Calculated properties

## W2IrPt [Pmm2], -2.25% biaxial strain in the (100) plane, other dimensions held
PET-MAD-S 1.6 (machine-learned potential) results
E_strained − E_unstrained: 34.09 meV atom⁻¹
mean biaxial stress (tension positive): -16.91 GPa

## molybdenum ditelluride, atomically thin sheet, biaxially strained in plane by -1.2%
Stillinger-Weber (force field) results
frequency of the lowest Γ-point optical mode (negative values denote imaginary frequencies): 116.7 cm^-1

## Mg2ZnSSe2 [I-4m2]
DFT (r2SCAN) results
orientationally averaged effective hole mass (harmonic average): 0.531 m_e

## MgZnO2 [R-3m], +4.5% [0001] uniaxial strain
PBE0@PBE results
theoretical direct gap Eg,dir: 4.837 eV
lab value: MgZnO2 (alloy, P63mc): band gap = 4.5 eV (film)

## CdZn3S2Te2 [Cmm2], +0.5% uniaxial strain along [001]
DFT (r2SCAN) results
lattice parameter a: 8.262 Å
unit-cell parameter b: 8.360 Å
c-axis length: 5.862 Å
mass density: 5.150 g/cm³
mean nearest-neighbor separation: 2.471 Å
d_min(S–first shell): 2.386 Å

## WPF [P-6m2]
DFT (LDA) results
theoretical band-gap energy: 0.00 eV

## GeTi2O6 [C222], on the lattice of GeHf2O6
DFT (PBE) results
electron effective mass: 1.37 m_e

## InB2P3 [Cmcm]
DFT (r2SCAN) results
remark: doubtful
DOS within ~0.4 eV of EF: 0.251 states/eV per atom

## Cu2FeSnS4 [I-42m]
DFT (r2SCAN) results
average volume per atom: 19.8 A^3/atom
lab value: volume = 19.91 Å³/atom (diffraction)

## Al3As2Sb [P3m1], biaxial ε∥ = -1.5%, (11-20) plane
DFT (PBE) results
E_strained − E_unstrained: 4.651 meV atom⁻¹
mean biaxial stress (tension positive): -1.940 GPa

## tin monoxide [Pmn2_1], [001]–[100] shear strain: +1.5%
PBE+D3(BJ) results
frequency of the lowest Γ-point optical mode (negative values denote imaginary frequencies): 95.69 cm^-1
direction-averaged optical dielectric constant: 7.475
long-wavelength index of refraction (isotropic average): 2.734
lab value: unstrained SnO (P4/nmm): refractive index = 2.78 (at 589 nm)

## InPt [Pm-3m]
DFT (r2SCAN) results
theoretical band-gap energy: 0.00 eV